C3H7MnNO6 (Pna21): calculated and measured properties

### Volume
| source | value | notes |
|---|---|---|
| r2SCAN+U+rVV10 | 9.29 Å³/atom | calculated |
| expt. | 9.60 Å³/atom | 150 K, diffraction |